DFT results

We ran HSE06@PBE on ordered Ge0.5Si0.5O2 (No. 187) and found that its theoretical Eg^dir is 5.915 eV.

We ran HSE06 hybrid DFT on ordered CdS0.2Te0.8 (No. 160) and found that its theoretical Eg^dir is 1.098 eV.

When WO3 (P-421m) is calculated with DFT (PBE), the theoretical Eg^dir is 1.198 eV. Experiment gives WO3 (P21/c) a smallest direct gap of 3.5 eV (direct optical gap, photoelectrochemical).

When SrPbHfTiO6 (No. 47) (lattice fixed to that of BaSrHfTiO6) is calculated with DFT (PBEsol), the theoretical Eg^dir is 2.372 eV.

When an isolated sheet of HfPtSe2Te2 (under an in-plane biaxial strain of +1.5%) is calculated with rSCAN, the theoretical Eg^dir is 0.898 eV.

We ran r2SCAN meta-GGA on a sheet of WS2 and found that its theoretical Eg^dir is 1.924 eV.

We ran PBE0 on α-V2O5 (No. 59) (+1% biaxial strain parallel to (100), zero out-of-plane strain) and found that its theoretical Eg^dir is 4.446 eV. Experiment gives unstrained V2O5 (Pmmn) a smallest direct gap of 2.3 eV (powder, diffuse reflectance).

We ran DFT (PBE) on ilmenite-type CaSnO3 (9 GPa) and found that its theoretical Eg^dir is 3.778 eV.

We ran PBE0@PBE on InGa5P6 (indium gallium phosphide) (No. 8) ((001) in-plane biaxial strain of +1.5%) and found that its theoretical Eg^dir is 2.401 eV.

We ran HSE06@PBE on Al2PAs (P3m1) and found that its theoretical Eg^dir is 2.538 eV.

When wurtzite GaAs ((0001) in-plane biaxial strain of -1.5%) is calculated with DFT (PBE), the theoretical Eg^dir is 0.457 eV. As measured, unstrained GaAs (zincblende, F-43m) has a band gap of 1.42 eV (300 K, spectroscopic ellipsometry).

When GaAlO3 (gallium aluminum oxide) (No. 155) is calculated with HSE06@PBE, the theoretical Eg^dir is 5.973 eV. When GaAlO3 (alloy, R-3c) is measured, the band gap is 6.45 eV (film, XPS energy-loss onset).

We ran PBE+D3(BJ) on ordered Ga0.6Al0.4P0.2As0.8 (No. 160) and found that its theoretical Eg^dir is 0.870 eV.

We ran HSE06@PBE on ordered Mg0.25Cd0.5Zn0.25S (No. 156) and found that its theoretical Eg^dir is 2.690 eV.

When Ru2GaP (ruthenium gallium phosphide) (No. 4) is calculated with r2SCAN meta-GGA (remark: doubtful: the gap is so narrow that the bands may be crossed or inverted), the theoretical Eg^dir is 0.201 eV.

When an isolated sheet of ordered Mg0.5Cd0.5Cl2 is calculated with GLLB-SC, the theoretical Eg^dir is 7.194 eV.